Formula; Space group; Case; Theory; Remark; Result; experimental value
ZrO2; P42/nmc; -; PET-OMAD-S (machine-learned potential); without LO-TO splitting; ω_max(Γ) 632 cm-1; highest zone-centre phonon = 648 cm⁻¹ (tetragonal, powder, Raman spectroscopy)
Sc2InYN4; No. 10; -; PET-OMat-S (machine-learned potential); without LO-TO splitting; ω_max(Γ) 593 cm-1; -
MgCu2SnS4; No. 111; -; DFT-r2SCAN; without LO-TO splitting; ω_max(Γ) 365 cm-1; -
MoAl3Cu2; No. 123; -; EAM (force field); doubtful: it relaxed to a cell whose proportions differ from the given one's by over 8%; "VRH shear modulus G 33.27 GPa; Young's modulus E in the Hill approximation 90.37 GPa; c11 170.3 GPa; c12 56.20 GPa; c13 89.42 GPa; c33 146.2 GPa"; -
Sc2Ru3Ir; No. 166; on the lattice of Sc2Fe3Ir; mBEEF; -; D(E) averaged from about 0.2 eV below to about 0.2 eV above EF 0.685 states/eV per atom; -
Ti4Ni4In2BiSb; No. 82; -; CHGNet 0.3.0 (machine-learned potential); -; softest optical mode frequency at q = 0 (negative if unstable) 47.99 cm-1; -
RuRh2In2Ga; No. 139; -; DFT-r2SCAN; -; cell volume per atom 15.5 Å³ per atom; -
Sr2CuAuO4; No. 123; -; DFT-PBEsol; -; net spin moment 0.02 Bohr magnetons per atom; -
LiInRuH6; No. 149; -; DFT-r2SCAN; -; "lattice parameter a 4.651 Å; length of lattice vector c 4.748 Å; density 4.272 g/cm^3; average distance from each atom to its closest neighbor 1.774 Å"; -
Ba2FeAgO6; Fm-3m; -; DFT-r2SCAN; not the ground state; incompressibility 121 GPa; -
V4Au; No. 87; -; DFT-HSE06; -; ΔEf -0.07 eV/atom; -
FePt3; No. 139; -; DFT-HSE06; -; calculated band-gap energy 0.00 eV; -